Q: What does r2SCAN+rVV10 give for InPd5Sb (P4/mmm, #123)?
A: The volume is 17.1 Å³/atom.

Q: What does DFT (PBEsol) give for TbNaO2 (I4_1/amd, #141)?
A: The volume is 13.6 Å³/atom.

Task: estimate the rev-vdW-DF2 result for AuCuIn2 (Amm2, #38).
Answer: volume 20.4 Å³/atom

Task: estimate the DFT (PBEsol) result for dolomite-type BaB2SnO6 (under biaxial strain of -1% in the (0001) plane).
Answer: volume 12.8 Å³/atom

Q: What does HSE06 hybrid DFT give for SnCdCs2Cl6 (Fm-3m, #225)?
A: The volume is 32.2 Å³/atom.

Q: What does DFT-LDA give for Sn2TiS2Se4 (C2/m, #12)?
A: The volume is 22.3 Å³/atom.

As measured, Zn3V (Pm-3m) has a volume of 14.24 Å³/atom (diffraction).
Q: What does r2SCAN+D3(BJ)-ATM give for Zn3V (Fm-3m, #225)?
A: The volume is 13.9 Å³/atom.

Q: What does r2SCAN+rVV10 give for InAlRaTe4 (I222, #23) (uniaxial strain ε = -1.2% along [100])?
A: The volume is 37.5 Å³/atom.

Q: What does DFT (PBEsol) give for ordered CuGaSe1.5S0.5 (C2, #5)?
A: The volume is 20.7 Å³/atom.

Q: What does DFT (PBEsol) give for AgAl2O3Br (Cm)?
A: The volume is 14.9 Å³/atom.

Task: estimate the DFT (PBEsol) result for NbCo5 (Cmmm).
Answer: volume 11.3 Å³/atom

Task: estimate the PET-OMat-S (machine-learned potential) result for AuLu2Hf (P4/mmm, #123).
Answer: volume 23.6 Å³/atom